Calculated properties

## B2Ba2O6Sr [R-3m]
GGA-PBEsol results
bulk modulus: 83 GPa

## C3NbTaV2 [R3m]
PET-MAD-S 1.6 (machine-learned potential) results
bulk modulus: 218 GPa

## magnesite (magnesium carbonate) [R-3c], pressurized to 5 GPa
r²SCAN results
bulk modulus: 144 GPa
expt.: MgCO3 (magnesite, R-3c): bulk modulus = 117 GPa (single crystal, high-pressure single-crystal XRD)

## P2Se [P21/m]
PET-MAD-S 1.6+D3(BJ) (machine-learned potential) results
bulk modulus: 28 GPa

## Ni5PtRh2 [I4/mmm]
MACE-MPA-0 (machine-learned potential) results
bulk modulus: 220 GPa

## NbP2Pd2 [P-3m1]
GGA-PBEsol results
bulk modulus: 180 GPa

## Cl6LuRb3 [R-3]
WC results
bulk modulus: 15 GPa

## N2NbZr [Pmma]
GGA-PBEsol results
bulk modulus: 298 GPa

## In2S4Te [C2/m]
PET-MAD-S 1.6+D3(BJ) (machine-learned potential) results
bulk modulus: 22 GPa

## SrPt4Ag [F-43m]
HISS results
bulk modulus: 154 GPa

## Nb2S8SnTi [P-1]
rVV10 results
bulk modulus: 38 GPa

## HfPdZr2 [P4/mmm]
HSE06 results
bulk modulus: 121 GPa

## calcium thioaluminate (CaAl2S4) [I422]
SG4 results
bulk modulus: 44 GPa

## C5Ti2W3 [Amm2]
MACE-MPA-0 (machine-learned potential) results
bulk modulus: 353 GPa

## Br6Cu2Ti [R-3]
r2SCAN+rVV10 results
bulk modulus: 22 GPa

## AlIn2Zr [I-4m2]
HSE06 results
bulk modulus: 93 GPa

## MgZn6O7 [R3m]
GGA-PBEsol results
bulk modulus: 141 GPa

## Ge [Cmcm]
GGA-PBEsol results
bulk modulus: 59 GPa
expt.: Ge (diamond, Fd-3m): bulk modulus = 75 GPa (single crystal, adiabatic)

## AgGaSeTe [I212121]
PET-OMAD-S (machine-learned potential) results
bulk modulus: 49 GPa

## InN4Sc2Y [P2/m]
SG4 results
bulk modulus: 190 GPa

## Co2GeSiTa8 [P422]
PET-OMat-S (machine-learned potential) results
bulk modulus: 203 GPa

## F6KNaSn [P312]
SevenNet-0 (machine-learned potential) results
bulk modulus: 22 GPa

## AuBa3Ca [Pm-3m]
vdW-DF-cx results
bulk modulus: 24 GPa

## C3GeHf4 [Pm-3m]
r²SCAN results
bulk modulus: 202 GPa